crystal  space group  system  theory  remark  theoretical band gap [eV]  measured
CsKH₂O₂  P1, No. 1  -  r2SCAN+D3(BJ)  -  4.0  -
Sc₂Pt₂BiSb  P4̄m2, No. 115  -  BEEF-vdW  -  0.0  -
tin dioxide (SnO₂)  P6₃22, No. 182  -  DFT (PBEsol)  -  2.1  SnO2 (rutile, P42/mnm): band gap 3.7 eV
LiYPdSi  F4̄3m, No. 216  -  QSGW  -  0.8  -
In3Al2P5  Imm2  -  sX-LDA  -  1.7  In3Al2P5 (alloy, P63mc): band gap 2.23 eV (nanostructure, 300 K, photoluminescence)
AlB₂N₃  Imm2, No. 44  8 GPa  MN15  -  6.1  -
Ti4RuPd  P4/mmm  -  HISS  -  0.0  -
Cs₂MgC₂O₆  R3̄m, No. 166  -  optB88-vdW  doubtful: it relaxed to a cell whose proportions differ from the given one's by over 8%  4.1  -
GaAl2N3  Imm2  +2% biaxial strain in the (001) plane  DFT (r2SCAN)  -  3.7  GaAl2N3 (alloy, P63mc): band gap 4.87 eV (film, optical transmittance and reflectance)
Ca4ZnO5  I4  +5.4% shear strain between [001] and [110]  HISS  -  5.8  -
CsSrInBr₆  P312, No. 149  -  vdW-DF3-opt2  -  2.6  -
SrCu₂Te₂  P3̄m1, No. 164  -  MS2  -  0.9  -
BaPdCdGa  R3m, No. 160  -  DFT-LDA  -  0.0  -
Hf₃WO₈  Immm, No. 71  -  hybrid DFT (HSE06)  doubtful  0.9  -
ZrHfNbN₃  P3m1, No. 156  (0001) biaxial strain, ε = -1.5%  hybrid DFT (HSE06)  -  0.0  -
TaPt₂SSe₅  P3m1, No. 156  (0001) biaxial strain, ε = +0.8%  rVV10  -  0.0  -